Calculated properties

compound  symmetry  case  functional  remark  E_f [eV atom⁻¹]  experimental value
Al5Ti2W  Pmm2  -  PBEsol  -  -0.27  -
SbScSeTe2  -  two-dimensional structure  r2SCAN  doubtful: it includes the strain energy of another functional's geometry  -0.84  -
Ag3Ni3Sn2  Pmm2  -  PBEsol  -  0.02  -
Mn16Pd7Sc6  Fm-3m  -  PBE  -  -0.07  -
GeSiSn  Cm  -  PBEsol  doubtful: it includes the strain energy of another functional's geometry  0.08  -
AuCu2Sb  F-43m  -  r2SCAN  -  0.24  -
ordered In0.75Ga0.25As  Cm  -  MACE-MPA-0 (machine-learned potential)  -  -0.26  -
Ge2Sb2Te5  Cm  -  r2SCAN  -  -0.04  Ge2Sb2Te5 (layered tetradymite-like, P-3m1): formation enthalpy -96.16 kJ/mol, or -0.1107 eV/atom (298 K, silver-saturated, extrapolated from 455-505 K, EMF of galvanic cells)
AsSbSeTe2  R3m  -  LDA  -  -0.12  -
Cd3O10Se3  P21  -  r2SCAN+D4  doubtful: it includes the strain energy of another functional's geometry  -1.13  -
C14 Mn2Ti  -  -  LDA  doubtful: it includes the strain energy of another functional's geometry  -0.33  formation enthalpy -87 kJ/mol, or -0.3 eV per atom (give or take 0.023, at 298 K, by drop calorimetry)
Ge4Ni2PdRu  Pm  -  SCAN  -  -0.38  -
HfNbN2  P-6m2  -  r2SCAN+rVV10  doubtful: it includes the strain energy of another functional's geometry  -1.70  -
S5Sn3Zn2  I4/mmm  -  PBE+D3(BJ)  -  -0.51  -
Al3LaPd2  P6/mmm  -  PET-OMat-S (machine-learned potential)  -  -0.85  -
Al2InN5Sc2  C2/m  -  rev-vdW-DF2  -  -1.31  -